Si₄TiV₂Zr in Pmmm was studied in PBEsol, where its D(E) averaged from about 0.2 eV below to about 0.2 eV above EF equals 0.572 states/eV per atom.
Al₂Mg in Cmcm (on the lattice of InAl2) was studied in PBE, where its D(E) averaged from about 0.2 eV below to about 0.2 eV above EF equals 0.422 states/eV per atom.
Within PBE, Ag₃Ti in Pm3̄m is found to have a D(E) averaged from about 0.2 eV below to about 0.2 eV above EF of 1.383 states/eV per atom, a ⟨vF⟩ of 2.441 10⁵ m/s, a spin polarization near the Fermi level of 56.72 %, a polycrystalline shear modulus in the Voigt-Reuss-Hill approximation of 16.88 GPa, a VRH Young's modulus of 47.73 GPa and a stiffness matrix element C11 of 97.98 GPa.
Within PBE+D3, half-Heusler AuMgSn (+1.2% uniaxial strain along [110]) is found to have a D(E) averaged from about 0.2 eV below to about 0.2 eV above EF of 0.333 states/eV per atom, a ⟨vF⟩ of 10.27 10⁵ m/s, a strain energy Es of 0.956 meV atom⁻¹ and a σ_uniaxial (tensile > 0) of 1.036 GPa.
Within PBE, O₄TiW in Cmmm (+4.5% shear strain between [010] and [100]) is found to have a D(E) averaged from about 0.2 eV below to about 0.2 eV above EF of 0.640 states/eV per atom, a strain energy Es of 3.200 meV atom⁻¹ and a shear stress τ of 2.198 GPa.
S₂Te₂VW in P6̄m2 was studied in LDA, where its D(E) averaged from about 0.2 eV below to about 0.2 eV above EF equals 0.494 states/eV per atom, its spin polarization near the Fermi level equals -19.85 % and its largest local magnetic moment (spin contribution) equals 0.637 Bohr magnetons.
Li2TaNbS6 in R-3 (-1.5% uniaxial strain along [0001]) was studied in PW91, where its D(E) averaged from about 0.2 eV below to about 0.2 eV above EF equals 0.051 states/eV per atom.
AsBrV in P3m1 (-1% uniaxial strain along [1-100]) was studied in PBE+D3(BJ), where its D(E) averaged from about 0.2 eV below to about 0.2 eV above EF equals 0.712 states/eV per atom, its ⟨vF⟩ equals 2.342 10⁵ m/s, its spin polarization near the Fermi level equals 17.16 %, its largest local magnetic moment (spin contribution) equals 0.638 Bohr magnetons, its strain energy Es equals 0.586 meV atom⁻¹ and its σ_uniaxial (tensile > 0) equals -0.854 GPa.
TaSnPtS6 in P3m1 (at 2 GPa) was studied in PBEsol, where its D(E) averaged from about 0.2 eV below to about 0.2 eV above EF equals 0.230 states/eV per atom.
Within SCAN, AgNb in Cmmm (on the lattice of MoAg) is found to have a D(E) averaged from about 0.2 eV below to about 0.2 eV above EF of 0.639 states/eV per atom.
KLaSe₆Ti₂ in P4/mmm (on the lattice of KLaHf2Se6) was studied in WC, where its D(E) averaged from about 0.2 eV below to about 0.2 eV above EF equals 0.420 states/eV per atom.
Within TPSS, Cl₃HgLi in Pm3̄m is found to have a D(E) averaged from about 0.2 eV below to about 0.2 eV above EF of 0.059 states/eV per atom.
Ti2RhAl in P4/mmm was studied in BLYP, where its D(E) averaged from about 0.2 eV below to about 0.2 eV above EF equals 1.093 states/eV per atom and its ⟨vF⟩ equals 3.292 10⁵ m/s.
Within PBEsol, Co₃In₂Mn₃N₂ in Pmmm is found to have a D(E) averaged from about 0.2 eV below to about 0.2 eV above EF of 0.985 states/eV per atom, a spin polarization near the Fermi level of -21.31 % and a largest local magnetic moment (spin contribution) of 1.422 Bohr magnetons.
I₃Li₂ in R3̄c (at 8 GPa) was studied in PBEsol, where its D(E) averaged from about 0.2 eV below to about 0.2 eV above EF equals 0.454 states/eV per atom.
In the lab, CoGeMn (P63/mmc) shows an ordered moment of 2.4 μB (hexagonal Ni2In-type, for Mn, NMR). Within optB86b-vdW, CoGeMn in P6₃/mmc is found to have a D(E) averaged from about 0.2 eV below to about 0.2 eV above EF of 0.805 states/eV per atom, a spin polarization near the Fermi level of -11.49 % and a largest local magnetic moment (spin contribution) of 2.481 Bohr magnetons.
Within r2SCAN+rVV10, AgBiCuSn in P3m1 is found to have a D(E) averaged from about 0.2 eV below to about 0.2 eV above EF of 0.373 states/eV per atom and a ⟨vF⟩ of 8.721 10⁵ m/s.
Al₆NbTa in Cmmm (-0.75% biaxial strain in the (010) plane) was studied in PBEsol, where its D(E) averaged from about 0.2 eV below to about 0.2 eV above EF equals 0.135 states/eV per atom, its strain energy Es equals 1.908 meV atom⁻¹ and its mean in-plane stress σ∥ (positive = tensile) equals -2.654 GPa.
fluorite-type CrH₂ was studied in PBEsol (remark: not the ground state), where its D(E) averaged from about 0.2 eV below to about 0.2 eV above EF equals 0.630 states/eV per atom, its ⟨vF⟩ equals 3.190 10⁵ m/s, its spin polarization near the Fermi level equals 7.80 % and its largest local magnetic moment (spin contribution) equals 0.662 Bohr magnetons.
GeSiTiZr in Pm was studied in PBE, where its D(E) averaged from about 0.2 eV below to about 0.2 eV above EF equals 0.279 states/eV per atom.
Al₂Li₃ in R3̄m (+2.4% biaxial strain in the (11-20) plane) was studied in r2SCAN+D3(BJ), where its D(E) averaged from about 0.2 eV below to about 0.2 eV above EF equals 0.186 states/eV per atom.
Within vdW-DF-cx, AgSe₂Tl in P3m1 (remark: doubtful: the k-mesh, or the interpolation on it, may be too coarse) is found to have a D(E) averaged from about 0.2 eV below to about 0.2 eV above EF of 0.268 states/eV per atom and a ⟨vF⟩ of 2.637 10⁵ m/s.
NbSSe₃W in P3m1 was studied in LDA, where its D(E) averaged from about 0.2 eV below to about 0.2 eV above EF equals 0.488 states/eV per atom.
Within PBE, BiIn in P6₃/mmc is found to have a D(E) averaged from about 0.2 eV below to about 0.2 eV above EF of 0.642 states/eV per atom and a relative energy vs. the F4̄3m polymorph of 76.10 meV atom⁻¹.